Computed values

We ran GW (G0W0@PBE) on LuYO3 (P3m1) (remark: doubtful: the result may have an error that comes from the set-up or the analysis) and found that its computed energy gap is 4.4 eV.
When Pb2HfZrO6 (P4/mmm) is calculated with HSE, the computed energy gap is 3.5 eV.
When WHfO5 (Pm) is calculated with GGA-PBE, the computed energy gap is 0.4 eV.
We ran GW (G0W0@PBE) on InAuCl4 (C2/m) (at 2 GPa) and found that its computed energy gap is 2.4 eV.
When B2 FeTi is calculated with revPBE, the computed energy gap is 0.0 eV. In the lab, it shows a band gap of 0 eV (CsCl type, a metal, no gap).
When wurtzite CuI (P6_3mc) is calculated with GW (G0W0@PBEsol), the computed energy gap is 2.0 eV. In the lab, CuI (sphalerite, F-43m) shows a band gap of 2.95 eV (298 K, direct).
We ran HSE on Cd3SeTe2 (I-4m2) and found that its computed energy gap is 1.4 eV.
When SnZrBa2O6 (P4/mmm) (ε_[001] = -1.5%, uniaxial) is calculated with HSE06@PBE, the computed energy gap is 4.2 eV. When unstrained BaZr0.5Sn0.5O3 (alloy, Pm-3m) is measured, the band gap is 4.2 eV (UV-vis diffuse reflectance at room temperature).
We ran HSE on chalcopyrite-type SnZnSb2 and found that its computed energy gap is 0.5 eV. In the lab, it shows a band gap of 0.4 eV.
We ran DFT-LDA on CsNSe (Amm2) and found that its computed energy gap is 0.0 eV.
When Cu2AsCl (P-6m2) (at 4 GPa) is calculated with PBE+D3(BJ), the computed energy gap is 0.0 eV.
When TlCu2Se2 (I4/mmm) (ε_biax = -1.2% in the (100) plane) is calculated with PW91, the computed energy gap is 0.0 eV.